First-principles data

[r2SCAN+SOC] Cs2MoF5 (cesium molybdenum fluoride) (P4/mmm), +1.5% biaxial strain in the (001) plane, other dimensions held (remark: not the ground state): net magnetic moment = 0.4 μB/atom
[LDA] CoPdNi2 (R3m), +1.2% biaxial strain in the (0001) plane: net magnetic moment = 0.8 μB/atom
[PBEsol+SOC] Fe-Pt compound FePt (Fddd): net magnetic moment = 1.6 μB/atom; vs experiment: FePt (L1_0, P4/mmm): saturation moment per atom 1.7 μB (approximate value, magnetometry)
[TM] TiFe2Co2Au (Imm2) (remark: doubtful): net magnetic moment = 1.1 μB/atom
[OFR2] CrFeCoGa (F-43m), on the lattice of CrFeCoSi (remark: doubtful): net magnetic moment = 0.5 μB/atom; vs experiment: unstrained CrFeCoGa (cubic quaternary Heusler, LiMgPdSn type, F-43m): saturation moment per atom 0.5175 μB (8 K, magnetisation isotherm)
[HISS] LaCoAs (lanthanum cobalt arsenide) (I41md): net magnetic moment = 0.3 μB/atom
[vdW-DF-C09] LaMnAs (lanthanum manganese arsenide) (P4/nmm): net magnetic moment = 0.3 μB/atom
[HSE06] MnF3 (manganese fluoride) (Pm-3m): net magnetic moment = 1.0 μB/atom
[mBEEF] TiFeO3 (titanium iron oxide) (Amm2): net magnetic moment = 0.8 μB/atom
[SCAN+rVV10] Mo-Ni-Ru compound MoNiRu (P-6m2), on the lattice of MoNiCu: net magnetic moment = 0.1 μB/atom
[PBEsol] B2 NiMn (Pm-3m): net magnetic moment = 2.2 μB/atom
[HSE06] La2CrCoO6 (lanthanum chromium cobalt oxide) (R-3): net magnetic moment = 0.7 μB/atom
[r2SCAN] Zr-Pt-Co-Al compound ZrPtCoAl (F-43m) (remark: not the ground state): net magnetic moment = 0.5 μB/atom
[MS0] Li-Ni compound LiNi (R-3m), on the lattice of MgNi: net magnetic moment = 0.3 μB/atom
[HSE06] CoCd3O4 (cobalt cadmium oxide) (Pmmm): net magnetic moment = 0.0 μB/atom
[SCAN+rVV10] Co3Zn (P4/mmm): net magnetic moment = 1.3 μB/atom
[r2SCAN+rVV10] Co-Ag-Ru compound Co3Ag2Ru3 (P3m1), on the lattice of Co3Ag2Cu3: net magnetic moment = 0.8 μB/atom
[r2SCAN] Ti-Cu compound TiCu (P21/m), on the lattice of TiPt: net magnetic moment = 0.5 μB/atom
[HSE06] Zr-Co-Rh compound Zr2CoRh (P4/mmm): net magnetic moment = 0.4 μB/atom
[r2SCAN+rVV10] Cr-Mo-Co compound CrMoCo8 (P4/m) (remark: doubtful): net magnetic moment = 1.1 μB/atom
[HSE12] Heusler Co2MnGa, +1.6% uniaxial strain along [110]: net magnetic moment = 1.9 μB/atom; vs experiment: unstrained Co2MnGa (cubic Heusler, Fm-3m): saturation moment per atom 1.01 μB
[PBEsol] Cr3Si (chromium silicide) (Fm-3m), -1.6% uniaxial strain along [001]: net magnetic moment = 0.2 μB/atom
[LDA] MnRu2As (Fm-3m): net magnetic moment = 1.0 μB/atom
[PBEsol+SOC] Mg3Mn3Se4Te2 (P3m1) (remark: not the ground state): net magnetic moment = 1.2 μB/atom
[HISS] Ti-Fe-Pt compound TiFePt2 (Fmmm): net magnetic moment = 0.9 μB/atom
[rSCAN] Y2CrN (yttrium chromium nitride) (R-3m), +3% biaxial strain in the (0001) plane: net magnetic moment = 0.8 μB/atom
[MS-PBEl] HfCrSi2C4 (P3m1): net magnetic moment = 0.2 μB/atom
[rVV10] GdFClI (R3m): net magnetic moment = 1.8 μB/atom
[MS-B86bl] Co-Ni-Ag-Ir compound CoNiAgIr (Pmm2), on the lattice of CoNiAgCu: net magnetic moment = 0.7 μB/atom
[AK13] KCoO2 (potassium cobalt oxide) (P4/nmm), -2% biaxial strain in the (001) plane (remark: not the ground state): net magnetic moment = 1.0 μB/atom
[PBEsol+SOC] PrAlO3 (R-3c): net magnetic moment = 0.4 μB/atom
[revM11] MnZn3Te4 (manganese zinc telluride) (P-42m), +0.8% biaxial strain in the (110) plane: net magnetic moment = 0.0 μB/atom